First-principles data

| formula | space group | measured | theory | calculated energy gap [eV] |
|---|---|---|---|---|
| MgAlSiN3 | P2_1 | - | DFT-r2SCAN | 4.78 |
| NaSrSb | P6_3/mmc | - | DFT-r2SCAN | 0.64 |
| NpIr2Si2 | I4/mmm | - | DFT-r2SCAN | 0.00 |
| Cs2RbAg3P2 | R-3m | - | DFT-HSE06 | 2.12 |
| Ba2SrWO6 | C2/m | - | DFT-HSE06 | 4.33 |
| KGaH2 | Cmcm | - | GW (G0W0 from r2SCAN) | 2.29 |
| wolframite-type GaTaO4 | - | band gap 4.61 eV (powder, diffuse reflectance) | HSEsol | 5.22 |
| (H3O)MgAlF6 | Ima2 | - | GW (G0W0 from r2SCAN) | 12.45 |
| NaLuTe2 | P-3m1 | - | DFT-HSE06 | 1.91 |
| KReO4 | I41/a | - | r2SCAN+rVV10 | 4.53 |
| RbPdCrF6 | P4_2/mmc | - | r2SCAN+U | 1.70 |
| KHCO3 | P1 | - | PBE0 | 7.57 |